Calculated properties

When SrCoZn6 in P4/mmm is calculated with DFT (PBEsol), the isotropic aggregate V_S is 1.488 km/s and the θ_D from elastic constants is 193.5 K. When Sr2CdSe3 in Immm is calculated with r2SCAN meta-GGA, the harmonic average of the effective mass of holes over crystal directions is 0.510 m₀. When Ta5W in C2/m is calculated with r²SCAN+D3(BJ), the V/N is 17.4 Å³/atom. We ran r2SCAN meta-GGA on Sr2Mg2Zn3AgSi4 in Cm (remark: doubtful: it includes the strain energy of another functional's geometry) and found that its ΔH_mix relative to SrMgAg2Si2 (P-3m1) and SrMgZn2Si2 (P-3m1) is -0.831 meV/atom. When Fr2MoOI5 in I4mm (-1.5% uniaxial strain along [110]) is calculated with LAK (remark: not the ground state), the magnetization M is 0.11 μ_B/atom. We ran HSE06 hybrid DFT on CsNaMoCl6 in P312 and found that its largest atomic spin magnetic moment is 1.527 μ_B. When lithium thioindate in P3m1 is calculated with AM05, the conduction-band effective mass is 0.57 m₀. We ran DFT (PBEsol) on FrRb3Br4 in Cmmm and found that its G_H is 6.39 GPa, its polycrystalline Young's modulus (Hill) is 16.54 GPa, its Poisson's ratio (Voigt–Reuss–Hill average) is 0.294, its polycrystalline longitudinal elastic wave velocity v_l is 2.370 km/s and its isotropic aggregate V_S is 1.280 km/s. We ran DFT (PBEsol) on PtMnS4 in P2/m (remark: not the ground state; doubtful: the gap is so narrow that the bands may be crossed or inverted) and found that its calculated E_gap is 0.11 eV. We ran r²SCAN-L on B2 RuAl in Pm-3m and found that its DOS near E_F (about ±0.2 eV) is 0.801 states/eV per atom, its average Fermi velocity is 5.483 10⁵ m/s, its direction-averaged Drude plasma frequency is 7.716 eV and its ρ_0λ averaged over transport directions is 5.610 10⁻¹⁶ Ω m². When Bi3SbSe2Te4 in R3m is calculated with GFN1-xTB (tight binding), the V/N is 28.6 Å³/atom. We ran r2SCAN meta-GGA on Mn3PtAs in P-4m2 and found that its E_form is -0.15 eV/atom. We ran DFT (PBEsol) on Mg4ZnCu3 in P4/mmm and found that its electron-phonon resistivity at 300 K is 5.7 μΩ·cm. We ran r2SCAN meta-GGA on NbSiP in P4/nmm (+3% shear strain between [001] and [110]) and found that its calculated E_gap is 0.00 eV. We ran r2SCAN meta-GGA on YAu2Si2 in I4/mmm (+2.25% shear strain between [110] and [001]) and found that its lowest zone-centre optic mode frequency (negative when imaginary) is 44.76 cm^-1. When In3Ga3Sb2P4 in Cm (-1.6% biaxial strain in the (001) plane) is calculated with CHGNet 0.3.0+D3(BJ) (machine-learned potential) (remark: without LO-TO splitting), the maximum zone-center phonon frequency (no LO-TO splitting) is 287 cm^-1. We ran PBEsol on HSE06 bands+SOC on B2NP in Pmc21 and found that its μ_n (directional avg., T = 300 K) is 708.4 cm² V⁻¹ s⁻¹, its average electron mobility in the strained plane at 300 K is 701.6 cm² V⁻¹ s⁻¹ and its mobility of holes along the normal to the strained plane at T = 300 K is 1893 cm² V⁻¹ s⁻¹. When SrZrBi2O8 in C2/m is calculated with r2SCAN meta-GGA (remark: without LO-TO splitting), the maximum zone-center phonon frequency (no LO-TO splitting) is 713 cm^-1. When SrMg2Ag3 in P6/mmm is calculated with r2SCAN meta-GGA, the DOS near E_F (about ±0.2 eV) is 0.368 states/eV per atom, the direction-averaged Drude plasma frequency is 6.400 eV, the Drude ħω_p (ab-plane component) is 5.423 eV, the ħω_p,c is 8.002 eV, the ρ_0λ averaged over transport directions is 11.75 10⁻¹⁶ Ω m² and the in-plane ρ_0 × λ (⊥ c) is 15.79 10⁻¹⁶ Ω m². When tungsten(III) chloride in R-3c is calculated with DFT (PBEsol) (remark: doubtful: a missing or small moment may come from starting with too little spin, or none), the V/N is 20.4 Å³/atom. We ran r2SCAN meta-GGA on Ta2Nb2CN in Pm and found that its E_form is -0.82 eV/atom. We ran MACE-MPA-0 (machine-learned potential) on ordered Si2.5Ge1.5C in R3m and found that its G_H is 32.20 GPa, its polycrystalline Young's modulus (Hill) is 85.00 GPa, its single-crystal elastic constant C11 is 95.88 GPa, its single-crystal elastic constant C12 is 48.67 GPa, its single-crystal elastic constant C13 is 66.51 GPa and its single-crystal elastic constant C33 is 212.6 GPa. We ran DFT (PBEsol) on ordered Cd0.25Hg0.75S0.5Te0.5 in R3m and found that its lowest zone-centre optic mode frequency (negative when imaginary) is 18.28 cm^-1. When Cu2CdSiSSe3 in Cm (+1.6% uniaxial strain along [100], other dimensions held) is calculated with PET-MAD-S 1.6+D3(BJ) (machine-learned potential) (remark: without LO-TO splitting), the maximum zone-center phonon frequency (no LO-TO splitting) is 442 cm^-1. When ordered Ge0.25Si0.75 in P2/m is calculated with DFT (PBEsol), the V/N is 20.6 Å³/atom. When FeIr4 in R-3m is calculated with HSE03, the V/N is 13.8 Å³/atom. When 3R-copper indium oxide (+1.5% uniaxial strain along [11-20]) is calculated with HSE06 hybrid DFT (remark: without LO-TO splitting), the maximum zone-center phonon frequency (no LO-TO splitting) is 673 cm^-1. In experiments on unstrained CuInO2 (3-layer polytype, R-3m), the highest zone-centre phonon is 678 cm⁻¹ (powder, Raman). When MgPdZn2 in P4/mmm is calculated with DFT (PBEsol), the bulk modulus is 105 GPa. When ScGaZnO4 in R3m is calculated with HISS, the calculated minimum direct energy gap is 5.150 eV. When MgCdSe2 in P-4m2 (+1.5% biaxial strain in the (100) plane, other dimensions held) is calculated with DFT (PBEsol) (remark: doubtful), the ε(0) is 9.2. We ran PET-OMat-S (machine-learned potential) on MnPd5 in Cmmm and found that its lowest zone-centre optic mode frequency (negative when imaginary) is 114.9 cm^-1. We ran PET-OMAD-S (machine-learned potential) on CdLaAg2 in R-3m and found that its single-crystal elastic constant C44 is 21.18 GPa, its Poisson's ratio (Voigt–Reuss–Hill average) is 0.366, its polycrystalline longitudinal elastic wave velocity v_l is 3.147 km/s, its isotropic aggregate V_S is 1.448 km/s and its θ_D from elastic constants is 169.7 K.